DFT results

Task: estimate the LDA+SOC result for quaternary Heusler SnNiCoMn (#216).
Answer: net magnetic moment 1.16 μB/atom
Experiment gives it a saturation moment per atom of 1.2 μB (5 K, magnetisation isotherm to 50 kOe).